Formula & Symmetry & Method & Result & lab value \\
\hline
rhombohedral Bi$_{2}$Sb$_{2}$Te$_{3}$Se$_{3}$ & R3m & r2SCAN+rVV10 & E$_{form}$ -0.29 eV atom⁻¹ & - \\
orthorhombic Sc$_{3}$CO$_{2}$ & Immm & r2SCAN meta-GGA & B$_{0}$ 182 GPa & - \\
orthorhombic Ba$_{3}$Lu$_{2}$O$_{6}$ & Cmce & HSE06 hybrid DFT & average volume per atom 18.1 Å3/atom & - \\
monoclinic LaTaO4 & P21/c & r2SCANh & average volume per atom 13.6 Å3/atom & volume = 13.58 Å³/atom (diffraction) \\